Computed values

formula  space group  system  theory  average volume per atom [A^3/atom]  lab value
In$_3$Ga$_2$P$_2$Sb$_3$  #160  uniaxial strain ε = +0.5% along [0001]  SevenNet-l3i5 (machine-learned potential)  29.8  -
Mg$_3$BN$_3$ (magnesium boron nitride)  #123  ε$_{biax}$ = -1.5% in the (001) plane  LDA  10.3  unstrained Mg3BN3 (P63/mmc): volume 12.46 Å³/atom (diffraction)
Ga$_3$SbNAs$_3$  #38  -  HSE06  21.3  -
AlCu  #191  -  SevenNet-0 (machine-learned potential)  15.4  AlCu (C2/m): volume 14.03 Å³/atom (diffraction)
TaW$_4$Mo  #35  -  r²SCAN  16.1  -
Ti$_3$Ge  #63  -  PET-OMat-S (machine-learned potential)  16.1  -
TaNi$_2$B$_2$  #139  -  SevenNet-l3i5 (machine-learned potential)  9.8  -
CsC  #189  -  PET-MAD-S 1.6 (machine-learned potential)  32.0  -
NbMo$_4$Pt$_2$Cu  #115  -  MACE-MPA-0 (machine-learned potential)  15.7  -
CdTl$_4$P$_4$S  #160  at a pressure of 0.5 GPa  r²SCAN  27.0  -
CuAgAl$_2$Br$_8$  #5  -  r²SCAN  31.6  -
Pt$_3$Pd$_3$Ag$_3$CdIn$_2$  #35  -  LDA  15.9  -
ZrMn$_2$Ti$_3$Nb$_3$Au$_3$  #35  -  PET-OMat-S (machine-learned potential)  17.2  -
NbGa  #63  -  r²SCAN+rVV10  16.3  -
BaMnGe  #129  -  PBEsol  27.1  volume 26.73 Å³/atom (diffraction)
Ca$_2$PtO$_4$  #74  -  PBEsol  13.9  -